Simulation summary

| Formula | Space group | System | Functional | Remark | Result | experiment |
|---|---|---|---|---|---|---|
| SrCoIn | Pnma | on the lattice of SrIrIn | PBEsol | - | N(E) within ~0.4 eV of E_F 1.191 states/eV per atom; modulus of rigidity (Hill average) 20.17 GPa; Young's modulus E in the Hill approximation 52.78 GPa; isotropic Poisson ratio (VRH) 0.308; v_L (polycrystal) 3.410 km/s; transverse elastic wave velocity in the polycrystal 1.796 km/s | - |
| Ti4CoAu3 | P4/mmm | - | r2SCAN | - | N(E) within ~0.2 eV of E_F 0.769 states/eV per atom; spin polarization near the Fermi level 32.54 %; largest local magnetic moment (spin contribution) 1.476 μ_B | - |
| Sc2In2GaN5 | R3m | - | PBEsol | doubtful | orientationally averaged effective hole mass (harmonic average) 0.445 m_e | - |
| ZrTi2PdNi3P4 | Pm | - | CHGNet 0.3.0 (machine-learned potential) | - | volume per atom 14.4 Å^3/atom | - |
| cubic Pt3Al | - | -1.6% biaxial strain in the (110) plane | LDA | - | N(E) within ~0.2 eV of E_F 0.651 states/eV per atom; ⟨v_F⟩ 3.901 10⁵ m/s; strain energy 10.64 meV per atom; ⟨σ_∥⟩ (tension positive) -7.423 GPa | - |
| Cs2La2SSe3 | P3m1 | - | SevenNet-l3i5 (machine-learned potential) | - | modulus of rigidity (Hill average) 14.18 GPa; Young's modulus E in the Hill approximation 36.59 GPa; C11 51.26 GPa; C12 20.94 GPa; C13 18.04 GPa; C33 45.74 GPa | - |
| Ta3Mo2CN4 | P3m1 | - | r2SCAN+SOC | - | N(E) within ~0.2 eV of E_F 0.220 states/eV per atom | - |
| Pd5Ag | C2/m | -1% biaxial strain in the (001) plane | r2SCAN+D3(BJ)-ATM | - | N(E) within ~0.2 eV of E_F 1.561 states/eV per atom; strain energy 2.746 meV per atom; ⟨σ_∥⟩ (tension positive) -3.095 GPa | - |
| ZnSnP14 | Pnma | - | PBEsol | without LO-TO splitting | highest optical phonon frequency at Γ 470 cm-1 | - |
| RuCl2F6 | R-3 | - | LDA | - | calculated energy band gap 0.00 eV | - |
| Pb2IrO4 | P4/mmm | on the lattice of Ba2IrO4 | r2SCAN | - | total magnetic moment per atom 0.00 Bohr magnetons per atom | - |
| V4Mo3Ru2 | P-3m1 | at 2 GPa | M06-SX | - | N(E) within ~0.2 eV of E_F 0.347 states/eV per atom | - |
| HfZr3Ti4Ge4 | Amm2 | -2.4% biaxial strain in the (010) plane | PBEsol | - | volume per atom 16.9 Å^3/atom | - |
| NbPdSi | Pnma | -1% biaxial strain in the (001) plane | r2SCAN | - | lattice parameter a 6.400 Å; unit-cell parameter b 3.714 Å; cell length c 7.524 Å; density 8.447 g/cm3; mean NN distance 2.505 Å; shortest Pd–X distance (X in the first shell) 2.422 Å | NbPdSi (Pnma): a = 6.43, b = 3.767, c = 7.444 Å (Guinier powder X-ray diffraction, on the paper's own axes) |
| La2BiTe | Pmmm | - | HSEsol | - | calculated energy band gap 0.00 eV | - |
| V2Cr4C3N3 | P3m1 | - | r2SCAN | - | calculated energy band gap 0.00 eV | - |
| Co4Ni | Immm | -2% biaxial strain in the (100) plane | vdW-DF-cx | - | calculated energy band gap 0.00 eV | - |
| CoPdB2 | P21/c | +2% uniaxial strain along [010] | PBEsol | - | N(E) within ~0.4 eV of E_F 0.486 states/eV per atom; strain energy 2.365 meV per atom; uniaxial stress (+ tensile, − compressive) 4.170 GPa | - |
| Y3Cu4Ge4 | Immm | +1.5% uniaxial strain along [001] | r2SCAN | - | lattice parameter a 4.177 Å; unit-cell parameter b 6.602 Å; cell length c 14.08 Å; density 6.938 g/cm3; mean NN distance 2.625 Å; shortest Cu–X distance (X in the first shell) 2.487 Å | - |
| Pb2NbO4 | I4/mmm | - | r2SCAN | doubtful | volume per atom 15.1 Å^3/atom | - |
| ScCsSe2O8 | P-3m1 | - | HSE06 | - | calculated energy band gap 5.79 eV | - |
| SrMg2As2O8 | R-3 | - | mBEEF | doubtful | orientationally averaged effective hole mass (harmonic average) 3.289 m_e | - |
| HfSn2SSe5 | P3m1 | -0.75% uniaxial strain along [1-100] | HSE06+D3 | - | lattice parameter a 3.746 Å; cell length c 18.99 Å; density 6.037 g/cm3; mean NN distance 2.647 Å; shortest Se–X distance (X in the first shell) 2.671 Å; maximum first-shell bond length around selenium 2.687 Å | - |
| Ta4VMo | Amm2 | - | MACE-MPA-0 (machine-learned potential) | - | modulus of rigidity (Hill average) 60.22 GPa; Young's modulus E in the Hill approximation 165.4 GPa; isotropic Poisson ratio (VRH) 0.373; v_L (polycrystal) 4.580 km/s; transverse elastic wave velocity in the polycrystal 2.059 km/s; Debye temperature derived from elastic moduli 269.1 K | - |
| Hf2TiN | Cmmm | - | r2SCAN | - | ΔH_f -0.90 eV per atom | - |
| Cs4Li2PBi | Amm2 | - | PBEsol | doubtful | orientationally averaged effective hole mass (harmonic average) 1.263 m_e | - |
| Ti8Si2C3N | Cm | +4.5% shear strain between [001] and [010] | PBEsol | - | N(E) within ~0.4 eV of E_F 0.470 states/eV per atom; strain energy 11.73 meV per atom; τ_shear 6.815 GPa | - |
| MnGe4 | Fmmm | - | PBEsol+SOC | - | total magnetic moment per atom 0.00 Bohr magnetons per atom | - |
| Li2TeBr6 | R-3 | - | PBEsol+D3 | - | calculated energy band gap 2.44 eV | - |
| Sc2In3YSb6 | P3m1 | - | r2SCAN | - | calculated energy band gap 0.00 eV | - |
| Zr4Pt7Ge6 | Im-3m | at 2.5 GPa | r2SCAN | - | N(E) within ~0.4 eV of E_F 0.696 states/eV per atom | - |
| CH3SiNO | Pnma | - | PBEsol | - | orientationally averaged effective hole mass (harmonic average) 2.532 m_e | - |